Calculated properties

* ordered YSc$_{0.5}$In$_{0.5}$N$_{2}$ (R3m), +1% biaxial strain parallel to (11$\bar{2}$0): DFT-PBE theoretical energy band gap 0.8 eV
* Sc$_{2}$BiAlO$_{6}$ (R3): DFT-PBEsol theoretical energy band gap 2.8 eV
* ordered MnZr$_{0.5}$Ti$_{0.5}$O$_{3}$ (R3): RPBE (remark: not the ground state) theoretical energy band gap 0.4 eV
* TiW$_{2}$NbCo$_{8}$ (R3m): DFT (r2SCAN) theoretical energy band gap 0.0 eV
* CsAgMoS4 (F-43m): DFT-PBE theoretical energy band gap 1.9 eV
* PtSn4 (Ccce), +1% biaxial strain in the (001) plane: DFT (r2SCAN) theoretical energy band gap 0.0 eV; vs measured: unstrained PtSn4 (orthorhombic PtSn4 type, Ccce): band gap = 0 eV (metallic, no gap)
* Ti$_{4}$AlSiC$_{2}$ (Pm), under 15 GPa: DFT-PBE theoretical energy band gap 0.0 eV
* ordered MoS$_{0.75}$SeTe$_{0.25}$ (Cm), +0.8% [010] uniaxial strain: r2SCAN+D3(BJ) theoretical energy band gap 0.6 eV